First-principles data

BaPd2Bi2 (P4/mmm) was studied in DFT (PBEsol) (remark: without LO-TO splitting), where its highest zone-center phonon frequency equals 167 cm⁻¹. Within PET-OMat-S (machine-learned potential), CuPt-ordered In2PAs (R3m) (at 1 GPa) is found to have a volume of 27.5 Å³ per atom. Within DFT (r2SCAN), K2CoSi2O6 (C222_1) is found to have a largest spin moment on one atom of 2.650 μB. WNiSi (Amm2) (at 3 GPa) was studied in DFT (PBEsol), where its volume equals 12.1 Å³ per atom. Within optB86b-vdW, NbSeTe (P3m1) (+1.5% biaxial strain in the (0001) plane) is found to have a theoretical band gap of 0.00 eV. As measured, Ga2O3 (alpha (corundum, rhombohedral), R-3c) has an electron mass of 0.297 m_e (film, in the basal plane, infrared ellipsometry). alpha-gallium oxide (R-3c) (-1.5% biaxial strain in the (11-20) plane) was studied in DFT (PBE), where its mean electron effective mass equals 0.22 electron masses. CdSiSe2 (P-6m2) (-3% uniaxial strain along [0001]) was studied in DFT (LDA), where its density of states within about 0.2 eV of the Fermi level equals 0.258 states/eV per atom, its energy relative to the unstrained cell equals 4.397 meV/atom and its uniaxial stress, positive in tension equals -1.583 GPa. Within hybrid DFT (HSE06), In2ScGaO6 (P-6m2) (on the lattice of In2ScAlO6) is found to have a theoretical smallest direct gap of 3.877 eV. Within PBE+U, K5MnO4 (Pmn21) is found to have a volume of 19.8 Å³ per atom. Within DFT (LDA), Cd2ZnTe3 (I-4m2) is found to have a theoretical smallest direct gap of 0.826 eV. Mg2AsTe2 (P6_3/mmc) (at 3 GPa) was studied in DFT (PBEsol), where its volume equals 23.2 Å³ per atom. Mo2SSe3 (P3m1) (+3.6% uniaxial strain along [0001]) was studied in DFT (r2SCAN), where its theoretical smallest direct gap equals 1.039 eV. Within HSE06@PBE, KBaZrNbO6 (F-43m) is found to have a theoretical smallest direct gap of 4.219 eV. Within DFT (PBEsol), Ta3Ge5 (P4/mmm) is found to have a volume of 16.5 Å³ per atom. Within DFT (PBE), LiBe2SnGe (P4/nmm) is found to have a density of 4.366 g/cm³, a mean distance to the nearest neighbour of 2.539 Å, a lattice constant a of 3.882 Å, a lattice constant c of 10.92 Å and a mean distance from the Sn site to its 5 nearest neighbours of 2.507 Å. K3Ca2Cl7 (I4/mmm) was studied in MACE-MPA-0 (machine-learned potential), where its lowest optical phonon at the zone centre (negative if imaginary) equals -30.46 cm⁻¹. KNaHI (P4mm) was studied in DFT (r2SCAN), where its elastic constant C33 equals 27.87 GPa, its elastic constant C44 equals 0.47 GPa and its Poisson's ratio (Hill average) equals 0.367. Within DFT (LDA), AgScO2 (P3m1) is found to have a density of 5.356 g/cm³, a mean distance to the nearest neighbour of 1.982 Å, a lattice constant a of 3.431 Å, a lattice constant c of 5.621 Å and a mean distance from the Sc site to its 4 nearest neighbours of 1.979 Å. Within PBE+U, Rb2NiZn3F10 (P-1) is found to have a largest spin moment on one atom of 1.840 μB. Within DFT (LDA), a two-dimensional crystal of indium(I) iodide (InI) (-0.5% uniaxial strain in its plane, at right angles to a shortest lattice vector) is found to have an ionization potential of 4.80 eV. Within BLYP+D3, Ga3AlN4 (P3m1) (+0.5% biaxial strain in the (10-10) plane) (remark: doubtful: it includes the strain energy of another functional's geometry) is found to have an energy relative to the unstrained cell of -2.935 meV/atom. TaNbO4 (P2_1/c) was studied in DFT (PBE), where its formation energy equals -2.58 eV per atom. Within DFT (r2SCAN), B2 NiMn (on the lattice of NiAl) is found to have a net magnetic moment of 2.35 μB per atom. MgZnAl4O8 (F-43m) was studied in DFT (PBE), where its mean electron effective mass equals 0.36 electron masses.